ReSbOF9 (P21/c): calculated and measured properties

Volume: experiment: 14.71 Å³/atom (diffraction) | calculated: r²SCAN+rVV10 13.25 Å³/atom